formula & space group & system & method & remark & result & measured \\
\hline
geikielite (MgTiO$_3$) & - & (0001) face, 18.7 Å thick film & vdW-DF-cx & - & computed electronic band gap 2.05 eV & bulk MgTiO3 (geikielite, R-3): band gap = 3.7 eV \\
rutile CoF$_2$ & - & substitutional In impurity at the Co site (InCo), biaxial ε$_∥$ = -1.6% on (001), doping level 1/8 & r2SCAN & - & M$_{tot}$ per cell 20 μ_B; maximum local spin moment 2.552 μ_B & - \\
ScCu2InO4 & P-3m1 & neutral Cu-on-In antisite, under -1% of biaxial strain in the (0001) plane, 32-atom cell, from the pure elements & LDA & doubtful: it includes the strain energy of another functional's geometry & formation energy E$_f$ 3.03 eV & - \\
KNaSbNbO$_6$ & F$\bar{4}$3m & neutral vacant Na site (VNa), calculated in a cell of 40 atoms & r2SCAN & doubtful & M$_{tot}$ per cell 0.320 μ_B; maximum local spin moment 0.015 μ_B & - \\
Mo & Im-3m & - & PBEsol & - & volume per atom 15.4 A^3/atom & volume = 15.59 Å³/atom (diffraction) \\
MnP-type CrP & Pnma & (100) face, 7.9 Å thick film & PBEsol & doubtful & surface energy 2.91 J m⁻² & - \\
SnGe$_4$STe$_4$ & Cm & (010) face, 6.3 Å thick film & HSE06@PBE & - & computed electronic band gap 1.03 eV & - \\
In$_5$N$_4$As & Imm2 & - & PBE & - & volume per atom 18.2 A^3/atom & - \\
BaSeS & Cc & - & PBEsol & - & CBM effective mass 0.26 m₀ & - \\
Ga$_2$SbP & P$\bar{4}$m2 & - & PBE & - & volume per atom 25.4 A^3/atom & - \\
Mg$_4$Zn$_2$S$_3$Te$_3$ & Cm & - & PBEsol & - & ΔE$_f$ -0.88 eV/atom & - \\
ordered WS0.5Se0.5Te & P3m1, trigonal & Sb replacing Te (site 1 of 2), sublattice concentration 1/8 & LDA & doubtful: it includes the strain energy of another functional's geometry & substitutional energy 0.89 eV & - \\
Cu$_2$InAlO$_4$ & P2/m & neutral vacant Cu site (VCu) (site 2 of 2), 32-atom simulation cell, with respect to the elemental phases & PBEsol & - & formation energy E$_f$ 1.41 eV & - \\
CuBi & P6$_3$/mmc & - & PET-OMAD-S (machine-learned potential) & - & volume per atom 20.7 A^3/atom & - \\
rutile VO$_2$ & P4$_2$/mnm & - & PBEsol & - & DOS near E$_F$ (about ±0.4 eV) 0.536 states/eV per atom; DOS spin polarization near E$_F$ 70.69 %; maximum local spin moment 0.794 μ_B & - \\
YTaC2 & R-3m & (10-10) surface, 3.8 Å film & LDA & - & workfunction 3.57 eV & - \\